Simulation summary

[LDA] monoclinic RhCoAs2S2 [P2_1, #4]: volume per atom = 14.6 Å³ per atom
[SevenNet-l3i5 (machine-learned potential)] tetragonal In5Ni2Zr [I4/mmm, #139]: volume per atom = 19.2 Å³ per atom
[rev-vdW-DF2] monoclinic HfS2Br2 [C2/m, #12]: volume per atom = 26.0 Å³ per atom
[SevenNet-l3i5+D3(BJ) (machine-learned potential)] monoclinic digallium trisulfide (Ga2S3) [Cm, #8]: volume per atom = 23.2 Å³ per atom [experiment: Ga2S3 (Cc): volume 21.34 Å³/atom (294 K, diffraction)]
[MS1] monoclinic K2RbFrBr3Cl [Pm, #6]: volume per atom = 41.0 Å³ per atom
[PBEsol] monoclinic AuK2Br5 [C2/m, #12]: volume per atom = 33.2 Å³ per atom
[rev-vdW-DF2] rhombohedral ordered Zr0.75Ti0.25Te2 [R-3m, #166]: volume per atom = 30.2 Å³ per atom
[PET-MAD-S 1.6 (machine-learned potential)] rhombohedral cesium hexafluoroiodate(V) (CsIF6) [R-3, #148]: volume per atom = 18.8 Å³ per atom
[LDA] trigonal BiSF [P3m1, #156]: volume per atom = 18.7 Å³ per atom
[HSE06] rhombohedral thallium(I) hexafluoroarsenate (TlAsF6) [R-3, #148]: volume per atom = 16.5 Å³ per atom
[r²SCAN] LaRh2O6 [P-31m]: volume per atom = 13.3 Å³ per atom
[r²SCAN] triclinic CoZn3Te4O12 [P-1, #2]: volume per atom = 12.2 Å³ per atom
[EAM (force field)] monoclinic PdNiPt10 [Cm, #8]: volume per atom = 14.8 Å³ per atom
[r²SCAN] orthorhombic Sn2Cu3Pd2Co [Pmmm, #47]: volume per atom = 14.4 Å³ per atom
[MACE-MPA-0 (machine-learned potential)] CoMoAs2 [P63/mmc]: volume per atom = 15.1 Å³ per atom
[WC] monoclinic CuLi5O4 [C2/m, #12]: volume per atom = 9.7 Å³ per atom